Calculated properties

ZrCl3 (P63/mcm), -2.4% biaxial strain in the (10-10) plane
functional: PBE+D3(BJ)
energy relative to the unstrained cell: 7.063 meV/atom
mean in-plane stress, positive in tension: -1.700 GPa

SrTiO3 (Pm-3m), on the lattice of SrHfO3
functional: PET-MAD-S 1.6+D3(BJ) (machine-learned potential)
shear modulus (Hill average): 76.78 GPa
Young's modulus (Hill average): 179.0 GPa
elastic constant C11: 167.4 GPa
elastic constant C12: 50.15 GPa
elastic constant C44: 91.95 GPa
Poisson's ratio (Hill average): 0.166
observed: SrTiO3 (perovskite, Pm-3m): shear modulus = 117 GPa (isotropic aggregate); unstrained SrTiO3 (Pm-3m): Young's modulus = 267 GPa, C11 = 318.1 GPa (single crystal, 293 K, ultrasonic), Poisson's ratio = 0.24; unstrained SrTiO3 (cubic, Pm-3m): C12 = 102.5 GPa (single crystal), C44 = 123 GPa (single crystal)

Li2BiNbO6 (P4/m), at 16 GPa
functional: SevenNet-0 (machine-learned potential)
volume: 11.4 Å³ per atom

CoNiSn₄ (P4/mmm)
functional: PBEsol
density of states within about 0.2 eV of the Fermi level: 0.391 states/eV per atom

HfGeO₄ (Cmmm), under biaxial strain of +2% in the (001) plane
functional: HSE06@PBE
computed smallest direct gap: 3.472 eV

LuPtNiSi₂ (I4mm)
functional: PBEsol
formation energy: -0.87 eV per atom

ordered Mg₀.₈Zn₀.₂O (I4/m)
functional: HSEsol
computed smallest direct gap: 5.266 eV

MnRu₃Pt₂Pd₂ (Pmmm)
functional: MACE-MPA-0 (machine-learned potential)
remark: not the ground state; without LO-TO splitting
highest zone-center phonon frequency: 194 cm⁻¹

HgSbS₂ (R3̄m)
functional: PBE
volume: 23.9 Å³ per atom

AlH₃ (R3̄c), under biaxial strain of -2.4% in the (0001) plane
functional: PBEsol
volume: 7.7 Å³ per atom
observed: unstrained AlH3 (Pnnm): volume = 9.52 Å³/atom (293 K, diffraction)

Mn₂FeNi (P4/mmm)
functional: SevenNet-l3i5 (machine-learned potential)
remark: doubtful: it relaxed to a cell whose proportions differ from the given one's by over 8%
volume: 11.5 Å³ per atom

tetragonal perovskite SrRuO₃ (I4/mcm), +2% strain applied along the [110] axis
functional: PW91
net magnetic moment: 0.38 μB per atom
observed: unstrained SrRuO3 (perovskite): saturation moment per atom = 0.32 μB (approximate, ground state)

LiPtGa₂ (Fm3̄m)
functional: SevenNet-l3i5 (machine-learned potential)
lowest optical phonon at the zone centre (negative if imaginary): 105.8 cm⁻¹

PbSnBi2 (R3m)
functional: PBEsol
remark: doubtful: the k-mesh, or the interpolation on it, may be too coarse
density of states within about 0.2 eV of the Fermi level: 0.532 states/eV per atom
mean Fermi velocity: 10.08 10⁵ m/s

Au₄SnSb (R3), under an applied pressure of 6 GPa
functional: PBE
density of states within about 0.2 eV of the Fermi level: 0.358 states/eV per atom

TaSbO₅ (Pm)
functional: LDA
lowest optical phonon at the zone centre (negative if imaginary): 69.17 cm⁻¹
mean electronic relative permittivity: 4.595
long-wavelength refractive index (mean over directions): 2.144

auricupride (AuCu₃)
functional: PBE
density of states within about 0.2 eV of the Fermi level: 0.296 states/eV per atom

MgSiSb₂ (P3m1)
functional: r2SCAN
lowest optical phonon at the zone centre (negative if imaginary): 32.17 cm⁻¹

GeSi₂ (C2/m), -3% strain applied along the [100] axis
functional: r2SCAN
computed band gap: 0.37 eV

Sb₂SeTe₂, two-dimensional crystal, +0.5% in-plane biaxial strain
functional: PBEsol
energy relative to the unstrained cell: 0.213 meV/atom
mean in-plane stress, positive in tension: 0.402 N/m

CuPt-ordered InP₀.₅As₀.₅ (R3m), under uniaxial strain of +1% in the [0001] direction, other dimensions fixed
functional: LDA
lowest optical phonon at the zone centre (negative if imaginary): 48.06 cm⁻¹

ordered W₀.₅Mo₀.₅SSe (P3m1), +2% strain applied along the [112̄0] axis
functional: PBE+D3(BJ)
volume: 18.7 Å³ per atom

L10 NiFe, -1.6% strain applied along the [001] axis
functional: PBEsol
lattice constant a: 2.482 Å
lattice constant c: 3.477 Å
density: 8.881 g/cm³
mean distance to the nearest neighbour: 2.470 Å
shortest distance from Fe to its first shell of neighbours: 2.470 Å
longest distance from Fe to its first shell of neighbours: 2.482 Å
observed: unstrained NiFe (tetrataenite, P4/mmm): a = 2.533, c = 3.582 Å (X-ray diffraction), density = 8.28 g/cm³

NaMgBO₃ (C2/c)
functional: PBE
hole mass (harmonic mean over directions): 1.601 m_e